DFT results

compound & symmetry & system & theory & remark & result & observed \\
\hline
BaCaZr₂O₆ & P4/mmm & - & DFT (LDA) & - & V/N 13.9 Å³/atom & - \\
VNbCo₆ & P4/mmm & - & DFT (LDA) & - & calculated bandgap 0.00 eV & - \\
hexagonal silver nickelate & P6₃/mmc & - & AM05 & - & total density of states (TDOS) at EF 0.691 states/eV per atom; spin polarisation near the Fermi level 51.51 %; maximum local spin moment 0.405 μB & AgNiO2 (2H delafossite, charge-ordered tripled cell, P6322): ordered moment = 1.552 μB (for Ni, 4 K, neutron powder diffraction) \\
Al₁₀P₈SbAs & Pm & - & PET-MAD-S 1.6+D3(BJ) (machine-learned potential) & without LO-TO splitting & highest-frequency Γ mode without LO–TO splitting 473 cm⁻¹ & - \\
palladium monosilicide & Pmmn & - & DFT-PBE & - & crystallographic density Dx 7.723 g cm⁻³; mean nearest-neighbour distance 2.514 Å; unit-cell parameter a 2.947 Å; unit-cell parameter b 4.587 Å; cell length c 4.278 Å; mean bond length between the Pd site and its 7 nearest neighbours 2.626 Å & PdSi (Pnma): density = 7.69 g/cm³ \\
GeSc2TiO6 & R3 & +2% biaxial strain in the (0001) plane, other dimensions held & PET-OMAD-S+D3(BJ) (machine-learned potential) & - & strain energy per atom 11.73 meV atom⁻¹; mean biaxial stress (tension positive) 7.884 GPa & - \\
CoAgAl₂ & P4/mmm & at the lattice parameters of CoCuAl₂ & DFT-PBEsol & - & mean nearest-neighbour distance 2.456 Å; mean bond length between the Ag site and its 14 nearest neighbours 2.742 Å & - \\
ReSeO₆ & P6/mmm & - & PET-OMAD-S (machine-learned potential) & - & V/N 14.2 Å³/atom & - \\